Computed values

compound; symmetry; case; theory; remark; result; measured
RhCoAl2; Fm-3m; -; r²SCAN+rVV10; -; calculated band gap 0.00 eV; -
2H-ScCuO2; -; -1% [1-100] uniaxial strain; LDA; -; mean atomic volume 12.2 Å³/atom; unstrained ScCuO2 (P63/mmc): volume 12.77 Å³/atom (100 K, diffraction)
Ti2NiH2; I4/mmm; -; r²SCAN+SOC; -; calculated band gap 0.00 eV; -
BiSbNb2O8; Cm; -; r2SCAN; doubtful: two programs disagree under PBEsol; CBM effective mass 1.51 m₀; -
NaLiZrSe3; C2/m; -; LAK; -; calculated band gap 1.63 eV; -
Zr3Ti3Ga2P; P-62m; -; PET-OMat-S (machine-learned potential); -; "elastic constant C44 87.31 GPa; Voigt-Reuss-Hill Poisson ratio ν_VRH 0.260; vL (polycrystal) 5.915 km/s; transverse wave speed cT in a polycrystalline solid 3.366 km/s; Debye temperature from elastic constants 425.5 K"; -
CoAl3; Cmcm; in the AgAl3 lattice; HSE06; -; DOS within ~0.2 eV of EF 0.345 states/eV per atom; -
ordered Ge0.5Si0.5C; P-4m2; pressurized to 2.5 GPa; MACE-MPA-0+D3(BJ) (machine-learned potential); -; mean atomic volume 11.1 Å³/atom; -